Task: estimate the HSE12s result for LaCuZn2Ge [Fmm2].
Answer: theoretical bandgap energy 0.00 eV

Q: What does r²SCAN give for cubic InP [F-43m] ([110], [001] shear strain component = +2.4%) (remark: without LO-TO splitting)?
A: The highest-frequency Γ mode without LO–TO splitting is 298 cm-1.
When unstrained InP (zinc blende, F-43m) is measured, the highest zone-centre phonon is 305 cm⁻¹ (single crystal, 300 K, Raman scattering).

Q: What does HSE give for ZnSnP2 [P-4m2] (external pressure of 8 GPa)?
A: The theoretical bandgap energy is 1.59 eV.
In the lab, ZnSnP2 (I-42d) at ambient pressure shows a band gap of 1.62 eV.

Task: estimate the mTASK result for NaCaTeI [R3m].
Answer: hole conductivity effective mass (directional harmonic mean) 0.908 m0